Computed values

2H-WSe2 [P63/mmc], -3.6% uniaxial strain along [0001]; optB88-vdW; energy relative to the unstrained cell 4.836 meV/atom; uniaxial stress, positive in tension -2.172 GPa
brucite-type H2CdO2; DFT-LDA; elastic constant C33 77.60 GPa; elastic constant C44 21.51 GPa
CoCr3S4Br4, nanosheet; r2SCAN meta-GGA; largest spin moment on one atom 2.771 μB
GeSiO4 [No. 65], under biaxial strain of -2% in the (100) plane; DFT (PBEsol); longest distance from Si to its first shell of neighbours 1.807 Å; strain normal to the (100) plane 0.753 %
AgBF4 [No. 63]; DFT (PBEsol); formation energy -2.27 eV per atom
InSe [I4/mcm]; DFT (PBEsol) (remark: without LO-TO splitting); highest zone-center phonon frequency 229 cm⁻¹ [measured: InSe (gamma (layered), R3m): highest zone-centre phonon 227 cm⁻¹ (Raman)]
AlCo4CuSe8 [No. 216]; DFT (PBE); volume 18.6 Å³ per atom
AuPd [No. 166], (0001) biaxial strain, ε∥ = +1%, ε⊥ = 0; DFT (PBEsol) (remark: doubtful); density of states within about 0.2 eV of the Fermi level 0.669 states/eV per atom
Nb5TaN6 [No. 187], under biaxial strain of +2.4% in the (0001) plane; DFT (PBE); lattice constant a 3.052 Å; lattice constant c 16.52 Å; density 9.090 g/cm³; mean distance to the nearest neighbour 2.233 Å; shortest distance from Ta to its first shell of neighbours 2.232 Å; longest distance from Ta to its first shell of neighbours 2.232 Å
NbWS2Se2 [No. 156]; DFT-LDA (remark: doubtful: it includes the strain energy of another functional's geometry); formation energy -0.92 eV per atom
K2Na3Br5 [I4/mmm]; r2SCAN meta-GGA; lowest optical phonon at the zone centre (negative if imaginary) 29.15 cm⁻¹; mean electronic relative permittivity 2.588; long-wavelength refractive index (mean over directions) 1.609; birefringence (extraordinary less ordinary index) -0.006
MgTb4Co [F-43m]; DFT (PBE); formation energy -0.14 eV per atom
Na4LiBr5 [I4/mmm]; HSE06+D3(BJ); computed band gap 5.26 eV
Cr2YCsO6 [No. 123]; DFT (PBE); formation energy -2.07 eV per atom
Ni9PtFeMn [No. 38]; SevenNet-0 (machine-learned potential) (remark: without LO-TO splitting); highest zone-center phonon frequency 270 cm⁻¹
orthorhombic MgSiN2 [No. 33]; mBJ; computed band gap 5.49 eV [measured: band gap 5.6 eV (wurtzite-type superstructure, orthorhombic, powder, X-ray absorption and emission spectroscopy)]
Lu2YScO6 [No. 155], pressurized to 12 GPa; DFT (PBEsol) (remark: doubtful); lattice constant a 5.605 Å; lattice constant c 13.53 Å; shortest distance from Lu to its first shell of neighbours 2.097 Å; longest distance from Lu to its first shell of neighbours 2.135 Å
Al2InAs3 [No. 156], +0.8% [0001] uniaxial strain; GFN1-xTB (tight binding); volume 23.2 Å³ per atom
Si3C2Ge [No. 44]; MACE-MPA-0 (machine-learned potential); volume 13.3 Å³ per atom
HfSnS3 [No. 62]; DFT (PBEsol); longest distance from Hf to its first shell of neighbours 2.562 Å
alpha-Fe; DFT (PBEsol); lattice constant a 2.803 Å; density 8.425 g/cm³; mean distance to the nearest neighbour 2.427 Å; shortest distance from Fe to its first shell of neighbours 2.427 Å; longest distance from Fe to its first shell of neighbours 2.427 Å [measured: a = 2.866 Å (α, cI2, 298 K), density 7.874 g/cm³ (alpha)]
TaCrN2 [P4/mmm]; DFT-LDA; net magnetic moment 0.54 μB per atom
InAg2 [No. 8], under biaxial strain of +1.2% in the (001) plane; MACE-MPA-0 (machine-learned potential); volume 19.9 Å³ per atom
TiPbS3 [No. 221], pressurized to 6 GPa; WC; density of states within about 0.2 eV of the Fermi level 0.311 states/eV per atom